HSE06 predicts that Au5In intermetallic (space group No. 123) has a volume of 19 Å³/atom.
LDA predicts that tellurobismuthite (Bi2Te3) has a volume of 33 Å³/atom. Measurements on Bi2Te3 (R-3m) find a volume of 33.87 Å³/atom (diffraction).
PET-OMat-S (machine-learned potential) gives Gd3RhZn2 intermetallic (space group No. 123) a volume of 23 Å³/atom.
mBEEF gives HfGe5N8 (space group No. 216) a volume of 10 Å³/atom.
PBEsol predicts that Rb3K3Te2F2 (space group Fmmm) has a volume of 31 Å³/atom.
r²SCAN+D3(BJ) predicts that GaAgSSe (space group No. 160) has a volume of 24 Å³/atom.
r²SCAN+rVV10 predicts that TiNi2Ga intermetallic (space group No. 123) has a volume of 13 Å³/atom. When TiNi2Ga (Fm-3m) is measured, the volume is 12.71 Å³/atom (diffraction).
r2SCAN gives the scandium titanium oxide Sc2TiO (space group No. 65) a volume of 16 Å³/atom.
LDA gives the calcium zinc oxide CaZn2O3 (space group No. 71) a volume of 11 Å³/atom.
vdW-DF3-opt1 gives Hg2Cd3SSe4 (space group No. 160) a volume of 28 Å³/atom.
r2SCAN gives HfAu2Mg intermetallic (space group No. 123) a volume of 18 Å³/atom.
MS-PBEl predicts that the magnesium indium gallium oxide MgInGa4O8 (space group No. 216) has a volume of 11 Å³/atom.